Compound & Space group & System & Method & Result & measured \\
\hline
tetragonal Ti$_{2}$Ir$_{5}$Rh & I4/mmm & - & DFT-r2SCAN & heat of formation -0.77 eV atom⁻¹ & - \\
tetragonal RuRhCo (110) surface & I4mm & 9.3 Å thick film & BEEF-vdW & net magnetic moment μ 0.44 μB/atom & - \\
Sn7Si9 & Cm & - & DFT-PBEsol & lattice parameter a 7.239 angstrom; unit-cell parameter b 4.181 angstrom; unit-cell edge length c 27.55 angstrom & - \\
cubic Ru$_{4}$Cu$_{3}$O$_{12}$ & Im-3 & S$_{O}$, 1 of 24 replaced & DFT-r2SCAN & mean density of states in a window of roughly ±0.4 eV centred on E$_{F}$ 0.657 states/eV per atom & - \\
monoclinic HfNb$_{2}$C$_{2}$ & C2/m & Na$_{Hf}$, 1 of 7 replaced & MACE-MPA-0 (machine-learned potential) & substitution energy E$_{sub}$ 3.92 eV & - \\
cotunnite (PbCl2) & Pnma & - & DFT-r2SCAN & lattice parameter a 7.671 angstrom; unit-cell parameter b 4.552 angstrom; unit-cell edge length c 9.176 angstrom & a = 7.605 Å (compiled crystal data, on the paper's own axes) \\
tetragonal ordered Cd$_{0.5}$Zn$_{0.5}$O & P-4m2 & Va$_{O}^{0}$ (next to 4 Cd), periodic cell with 32 atoms & vdW-DF-C09 & calculated width of the largest electronic gap close to E$_{F}$ 1.093 eV; calculated HOMO-LUMO gap 1.093 eV & - \\
trigonal Ti$_{6}$In$_{2}$O (10-10) surface & P-3m1 & 5.1 Å thick film & DFT-PBEsol & mean density of states in a window of roughly ±0.2 eV centred on E$_{F}$ 1.602 states/eV per atom & - \\
trigonal Hf$_{2}$SnS$_{5}$Te & P3m1 & - & DFT-r2SCAN & mean density of states in a window of roughly ±0.4 eV centred on E$_{F}$ 0.124 states/eV per atom & - \\
trigonal Sr$_{2}$Ni$_{3}$ (10-10) surface & P-3m1 & 3.5 Å thick film & WC & work function Φ 2.37 eV & - \\
Pb5Sn2Se2Te5 & Cm & Ga substituting for Sn (next to 3 Se and 3 Te), 1 in 6 & SevenNet-0 (machine-learned potential) & substitution energy E$_{sub}$ 0.26 eV & - \\
tetragonal Ba$_{5}$Au$_{2}$O$_{8}$ & I4/mmm & - & DFT-HSE06 & lattice parameter a 8.651 angstrom; unit-cell edge length c 6.988 angstrom; mass per unit volume 7.675 g/cm^3; average nearest-neighbor distance 2.259 angstrom; average nearest-neighbor distance around Ba (CN = 8) 2.809 angstrom & - \\